Computed values

- intermetallic CoAl₃ (R-3m): PET-OMat-S (machine-learned potential) (remark: without LO-TO splitting) highest optical phonon frequency at Γ 370 cm⁻¹
- B1 TiC: DFT (r2SCAN) (remark: without LO-TO splitting) highest optical phonon frequency at Γ 512 cm⁻¹
- ordered ZnSe₀.₅Te₀.₅ (P3m1), +1.5% biaxial strain in (11-20), no Poisson relaxation: DFT (PBE) (remark: without LO-TO splitting) highest optical phonon frequency at Γ 185 cm⁻¹
- Cd₂HgSeTe₂ (I-4m2): DFT (PBEsol) (remark: without LO-TO splitting) highest optical phonon frequency at Γ 167 cm⁻¹
- wurtzite CuCl (P6₃mc): DFT (PBE) (remark: without LO-TO splitting) highest optical phonon frequency at Γ 247 cm⁻¹ [measured: CuCl (F-43m): highest zone-centre phonon = 166 cm⁻¹ (4.2 K, inelastic neutron scattering)]
- MgTiAgTl (F-43m): DFT (PBE) (remark: without LO-TO splitting) highest optical phonon frequency at Γ 210 cm⁻¹
- tantalum zirconium silicide (TaZrSi₂) (R-3m), +2% biaxial strain in (0001), no Poisson relaxation: DFT (PBEsol) (remark: without LO-TO splitting) highest optical phonon frequency at Γ 350 cm⁻¹
- ScSnSe2I (I-4m2): MACE-MPA-0 (machine-learned potential) (remark: without LO-TO splitting) highest optical phonon frequency at Γ 223 cm⁻¹
- zirconium molybdenum sulfide (ZrMoS₄) (P-6m2): GFN1-xTB (tight binding) (remark: doubtful: it relaxed to a cell whose proportions differ from the given one's by over 8%; without LO-TO splitting) highest optical phonon frequency at Γ 366 cm⁻¹
- cubic SrZrO3 (Pm-3m): DFT (PBE) (remark: without LO-TO splitting) highest optical phonon frequency at Γ 539 cm⁻¹
- tin sulfide (SnS₂), 2D sheet, strained +4.5% along both in-plane axes: DFT (PBEsol) (remark: without LO-TO splitting) highest optical phonon frequency at Γ 323 cm⁻¹
- bismuth sulfide (Bi₂S₃), 2D sheet: DFT (PBE) (remark: without LO-TO splitting) highest optical phonon frequency at Γ 257 cm⁻¹